Tl2HgGeTe4 (I-42m): theory against experiment

Volume
- calculated, MACE-MPA-0 (machine-learned potential): 33.77 Å³/atom
- calculated, r2SCAN+rVV10: 31.56 Å³/atom
- calculated, DFT-r2SCAN: 32.87 Å³/atom
- calculated, DFT-PBEsol: 30.2 Å³/atom
- calculated, PET-OMAD-S (machine-learned potential): 30.21 Å³/atom
- calculated, DFT-HSE06: 32.92 Å³/atom
- lab: 30.85 Å³/atom (175 K, diffraction)

Lattice constant c
- calculated, DFT-r2SCAN: 7.187 Å
- calculated, DFT-HSE06: 7.181 Å
- lab: 7.068 Å (tetragonal)

Lattice constant a
- calculated, DFT-HSE06: 8.565 Å
- calculated, DFT-r2SCAN: 8.554 Å
- lab: 8.357 Å (tetragonal)